hexagonal Cu₂In₃Mg₃Rh (space group P6̄2m); r2SCAN; K0 76 GPa
tetragonal AlGe₂MgMn₂ (space group P4mm); r2SCAN; K0 72 GPa
orthorhombic BaSc₂Te₄ (space group Pnma); r²SCAN+rVV10; K0 48 GPa
ε-VO(PO4) (space group Cc); r2SCAN; K0 58 GPa
LaBi3 (space group I4/mmm); r²SCAN+rVV10; K0 57 GPa
triclinic CoNTa₃ (space group P1̄); r2SCAN; K0 257 GPa
m-B₃Ni₄; r2SCAN; K0 234 GPa
trigonal Cl₄CsI₃Mo₃ (space group P3̄1c); r²SCAN+U+rVV10; K0 12 GPa
monoclinic BiMgPd₄ (space group C2/m); r2SCAN; K0 125 GPa
NbSeO5 (space group P1); r²SCAN+rVV10; K0 45 GPa
tetragonal Au₆CuGa (space group I4/mmm); r2SCAN; K0 147 GPa
rhombohedral FeO₆SbZn₂ (space group R3); r²SCAN+U; K0 199 GPa
tetragonal Al₆CaNi (space group P4/mmm); r2SCAN; K0 82 GPa
tetragonal BHf₂InZr (space group P4/mmm); r2SCAN; K0 128 GPa
triclinic BiCr₂O₆Sr (space group P1); r²SCAN+U; K0 143 GPa
orthorhombic As₂CdF₁₂O₄S₂ (space group Fdd2); r2SCAN; K0 16 GPa
monoclinic C₁₀H₈N₆O₄Tl₂ (space group P2₁/c); r²SCAN+rVV10; K0 22 GPa
tetragonal Rh₉Ti₂W (space group P4/mmm); r2SCAN; K0 269 GPa
orthorhombic IrMg₆Rh (space group Pmm2); r2SCAN; K0 82 GPa
tetragonal Er₂Ni₂Sn (space group P4/mbm); r2SCAN; K0 98 GPa
K2Ce(PO4)2 (space group I41/amd); r2SCAN; K0 74 GPa; vs expt.: K2Ce(PO4)2 (monoclinic, P21/c): bulk modulus = 52 GPa (high-pressure powder XRD)
monoclinic C₉Fe₄La₇ (space group C2/m); r2SCAN; K0 93 GPa
tetragonal Co₂DySi₂ (space group I4/mmm); r2SCAN; K0 160 GPa
rhombohedral O₈PdS₂Sr (space group R3̄); r2SCAN; K0 67 GPa